## Ga3InO6 (Cm)
MACE-MPA-0 (machine-learned potential) results
volume: 12 Å³ per atom

## NaLaTa2O6 (P4/mmm), +1% biaxial strain in the (110) plane
PET-OMAD-S (machine-learned potential) results
volume: 13 Å³ per atom

## GaScYN3 (Imm2), at 5 GPa
DFT (PBEsol) results
volume: 11 Å³ per atom

## AlGa2Sc3N6 (P3m1)
DFT (PBE) results
volume: 13 Å³ per atom

## Mo (Im-3m)
optB88-vdW results
volume: 16 Å³ per atom
measured: volume = 15.59 Å³/atom (diffraction)

## SiGe (R-3m), +1% uniaxial deformation along [11-20]
DFT (PBEsol) results
volume: 22 Å³ per atom

## HTaO3 (R-3)
DFT (PBEsol) results
volume: 11 Å³ per atom

## rutile GeO2 (P42/mnm), +1% biaxial strain in the (001) plane
revPBE+D3 results
volume: 10 Å³ per atom
measured: unstrained GeO2 (P42/mnm): volume = 9.20 Å³/atom (diffraction)

## GeSi3 (C2/m)
r2SCAN meta-GGA results
volume: 21 Å³ per atom

## NbTa2Si6 (C222)
PET-OMAD-S (machine-learned potential) results
volume: 14 Å³ per atom

## B1 magnesium selenide
r2SCAN+D3(BJ)-ATM results
volume: 20 Å³ per atom

## MnCoLuO4 (R3m), biaxially strained by -4.5% in the (0001) plane
DFT (PBE) results
volume: 12 Å³ per atom

## Hg4Te3Se (P-43m)
PET-OMAD-S (machine-learned potential) results
volume: 33 Å³ per atom

## calcite-type scandium orthoborate, biaxially strained by +1% in the (11-20) plane
DFT (PBE) results
volume: 10 Å³ per atom
measured: unstrained ScBO3 (R-3c): volume = 9.93 Å³/atom (diffraction)

## Zn2NiMnTe4 (Pmm2), biaxially strained by -1% in the (001) plane
PET-OMat-S (machine-learned potential) results
volume: 28 Å³ per atom

## HfWO5 (I4mm), at 20 GPa
r2SCAN+rVV10 results
volume: 14 Å³ per atom